First-principles data

## zirconium germanide (ZrGe2) (#70)
r²SCAN results
volume per atom: 18 Å^3/atom
lab value: ZrGe2 (Cmcm): volume 17.78 Å³/atom (diffraction)

## Tl2BeCl4 (P21/m)
r2SCAN+rVV10 results
volume per atom: 26 Å^3/atom